[PBEsol] Zr4NiBi2 in I4/mcm, (101) surface, 9.2 Å film: work function φ = 3.58 eV
[HSE06] InTi, (001) surface slab, film thickness ca. 10 Å, Miller–Bravais indices {10-10} in the underlying hexagonal lattice (remark: doubtful: the cells may be in different spin or electronic states, so their differences needn't come from the stated change): work function φ = 4.72 eV
[r2SCAN] Ga4Co3Mn in P4/mmm (remark: doubtful): atomic volume = 12.2 Å³/atom
[r2SCAN] inverse perovskite PbBa3O: lattice parameter along the a axis = 5.489 Å, density ρ = 6.377 g/cm^3, mean nearest-neighbour distance = 2.972 Å, average distance between Pb and its 12 nearest neighbours = 3.881 Å [observed: a = 5.459 Å (diffraction)]
[r2SCAN] Al3Ni4Hf in P4/mmm, Pb-for-Al substitution (site 3 of 3), site fraction 1/12: energy of substitution = 2.63 eV
[SCAN] KHBr2 (100) surface in I4/mcm, 14.5 Å thick film: theoretical minimum vertical band gap = 5.111 eV
[r2SCAN+SOC] In2Pt4YCa in P-6m2, neutral native Ca interstitial, 32-atom host supercell, chemical potentials taken from the elemental phases (remark: doubtful: it includes the strain energy of another functional's geometry): formation enthalpy = 0.50 eV
[PBEsol] copper(II) tetracyanidoborate, neutral C vacancy defect (site 1 of 3) in a sheet, supercell of 19 atoms: net μ_spin per cell = 3 μB, maximum local spin moment = 1.146 μB
[EAM (force field)] Pd6Au2Ag in C2/m: lowest zone-center optical phonon frequency (negative if imaginary) = 60.83 cm-1
[PBEsol] AlSr2GeAs in P21/m: lowest zone-center optical phonon frequency (negative if imaginary) = 49.61 cm-1
[rMGGAC] Hf4FeP in P4/mcc, As substituting for P, 1 in 4: DOS within ~0.4 eV of EF = 0.808 states/eV per atom
[r2SCAN+rVV10] LaScNi2Ga2 in P-3m1: heat of formation = -0.63 eV/atom